Calculated properties

At the DFT-HSE06 level, LaYAl2 in P4/mmm shows a density of states N(E) averaged over approximately E_F ± 0.4 eV of 0.348 states/eV per atom.
According to DFT-PBEsol, MgScZrIr(110) in F-43m (thickness t = 18.8 Å) (remark: doubtful: the cells may differ in a second way, such as a distortion that only some of them made, so their differences needn't come from the stated change) has a γ_surf of 1.01 J/m².
At the sX-LDA level, InGaAsSb(010) in Cm (thickness t = 8.6 Å) shows an electron affinity χ of 3.98 eV.
According to DFT-r2SCAN, Sb substituting for Zn (site 4 of 5) in CdZn5Te6 in P3m1 (1 in 15) has a cell length a of 4.395 angstrom, a lattice parameter c of 21.82 angstrom, a ⟨d⟩ from the doped site to its 4 NNs of 3.040 angstrom and a ΔV/V (per-atom volumes) of 2.700 %.
At the DFT-r2SCAN level, SrCrMn2F8(100) in Cmmm (thickness t = 7.0 Å) (remark: not the ground state) shows a magnetic moment of 1.17 μB per atom.
At the HSEsol level, the (001) surface of SnF3 in Fm-3m (4.3 Å film) shows a valence band maximum below the vacuum level of 9.06 eV.
According to DFT-HSE06, a neutral vacancy on the Sb sublattice (V_Sb) (site 2 of 3) in GaBPSb in Cm (24-atom host supercell) has a density of states N(E) averaged over approximately E_F ± 0.4 eV of 0.140 states/eV per atom.
At the r2SCAN0 level, AgAlO2 (silver aluminate) in Pna2_1 shows a calculated widest DOS gap near the Fermi level E_F of 3.447 eV and a calculated energy gap between occupied and unoccupied states of 3.447 eV. As measured, it has a band gap of 2.83 eV.
At the DFT-HSE06 level, MoNiB2 in P21/m shows a density of states N(E) averaged over approximately E_F ± 0.2 eV of 0.195 states/eV per atom.
According to rev-vdW-DF2, CdSnSCl2 in Cmcm has a hole effective mass (harmonic mean over directions) of 1.544 m_0.
At the DFT-PBEsol level, FeCo7 in P-6m2 (remark: without LO-TO splitting) shows a highest-frequency Γ mode without LO–TO splitting of 296 cm⁻¹.
According to AM05, Ag3Te(10-11) in P6_3/mmc (thickness t = 10.6 Å) has a density of states N(E) averaged over approximately E_F ± 0.2 eV of 0.175 states/eV per atom.
At the DFT-r2SCAN level, a neutral vacancy on the Ca sublattice (V_Ca) in SrCaNI in P6_3mc (32-atom host supercell) shows an average outward relaxation of the first-neighbor shell around the defect of 0.256 angstrom and a maximum atomic displacement in the host lattice of 0.258 angstrom.
According to DFT-r2SCAN, La replacing W (La_W) in δ-tungsten mononitride in P-6m2 (dopant: La, 5.56%) has a density of states N(E) averaged over approximately E_F ± 0.4 eV of 0.247 states/eV per atom.
At the DFT-r2SCAN level, Te substituting for Sb in In4P3Sb in P1 (1 in 4) shows a calculated widest DOS gap near the Fermi level E_F of 0.292 eV and a calculated energy gap between occupied and unoccupied states of 0.000 eV.
According to DFT (LDA), Cu replacing Zn (Cu_Zn) in ZnIn2S2Se2 in P1 (1 of 5 replaced) has a net spin magnetic moment per cell of 0.989 Bohr magnetons and a maximum local spin moment of 0.248 Bohr magnetons.
According to rVV10, NbPtS3Te in Pm has a bulk modulus K of 49 GPa.
At the DFT (LDA) level, a neutral vacancy on the Sn sublattice (V_Sn) (next to 4 Si) in ordered Si0.5Ge0.25Sn0.25 in P3m1 (36-atom supercell, elemental reference states) (remark: doubtful: it includes the strain energy of another functional's geometry) shows a ΔE_f of 2.51 eV.
At the DFT-HSE06 level, a neutral vacancy on the Hg sublattice (V_Hg) (next to 3 Se and 1 Te) in HgZnSeTe in R3m (32-atom host supercell) shows a calculated widest DOS gap near the Fermi level E_F of 0.948 eV and a calculated energy gap between occupied and unoccupied states of 0.000 eV.
At the DFT-HSE06 level, Pb replacing Ga (Pb_Ga) in HfZn3Ga3 in R-3m (1 of 12 replaced) shows a ΔE_sub of 0.91 eV.
At the DFT-r2SCAN level, Zr replacing Hf (Zr_Hf) in Hf2Ti2Al3 in Cmmm (1 of 8 replaced) shows a density of states N(E) averaged over approximately E_F ± 0.4 eV of 0.554 states/eV per atom.
According to AM05, HfCoNiSi3 in R3m has a density of states N(E) averaged over approximately E_F ± 0.4 eV of 0.392 states/eV per atom.
At the DFT (LDA) level, InCdTiCl6 in P312 shows a maximum local spin moment of 0.845 Bohr magnetons.
At the DFT-PBEsol level, Mg7TiH16 in Fm-3m shows a density of states N(E) averaged over approximately E_F ± 0.4 eV of 0.126 states/eV per atom and a maximum local spin moment of 0.728 Bohr magnetons.
According to r2SCAN+D3(BJ), Rh replacing Se (Rh_Se) (site 1 of 3) in HfSe3 (hafnium triselenide) in P2_1/m (1 of 24 replaced) has a cell length a of 5.410 angstrom, a unit-cell edge length b of 3.726 angstrom, a lattice parameter c of 9.431 angstrom, a mean nearest-neighbor distance d_NN of the dopant site of 2.451 angstrom and a ΔV/V (per-atom volumes) of -0.016 %.
According to PET-OMAD-S (machine-learned potential), a neutral Nb-on-Mo antisite (site 1 of 6) in NbMo11Al4 in Amm2 (32-atom cell, from the pure elements) has a ΔE_f of 0.08 eV.
According to DFT-r2SCAN, Hf2TaNbGe2 in Immm has a density of states N(E) averaged over approximately E_F ± 0.4 eV of 0.438 states/eV per atom.
According to DFT-HSE06, the (110) surface plane of K2PdF4 (potassium tetrafluoropalladate(II)) in C2/m (thickness t = 5.0 Å) has a calculated E_gap of 4.22 eV.
At the DFT-HSE06 level, neutral Zn on the Ti site (Zn_Ti) in HfTi2Zn3 in P4/mmm (24-atom host supercell) shows a calculated energy gap between occupied and unoccupied states of 0.000 eV.
At the DFT-PBEsol level, NpOS(100) in P4/nmm (thickness t = 5.6 Å) shows a γ_surf of 1.09 J/m².
According to WC, NaMg2AlS4(100) in I-42m (thickness t = 12.0 Å) (remark: doubtful: it includes the strain energy of another functional's geometry) has a γ_surf of 0.76 J/m².
At the DFT-PBEsol level, Si replacing Ge (Si_Ge) in Ba5SnGe2 in Fmmm (1 of 8 replaced) shows a density of states N(E) averaged over approximately E_F ± 0.4 eV of 0.599 states/eV per atom.